* CuMg$_6$MnO$_8$ (space group P4/mmm): r2SCAN+U compression modulus 170 GPa
* Ba$_2$FeWO$_6$ (space group Immm): r2SCAN+U net magnetization 0.00 μB per atom
* NaLa(SeO$_3$)$_2$ (space group P2$_1$/c): r2SCAN atomic volume 14.7 Å3/atom [observed: volume = 14.64 Å³/atom (diffraction)]
* Ti2Ta2C3 (space group C2/m): r2SCAN 3d-projected electron count per Ti site in the occupied bands 2.8, centre of gravity of the occupied Ti 3d states with respect to the Fermi energy -3.00 eV, 5d-projected electron count per Ta site in the occupied bands 3.8, 2p-projected electron count per C site in the occupied bands 3.3, centre of gravity of the occupied C 2p states with respect to the Fermi energy -4.10 eV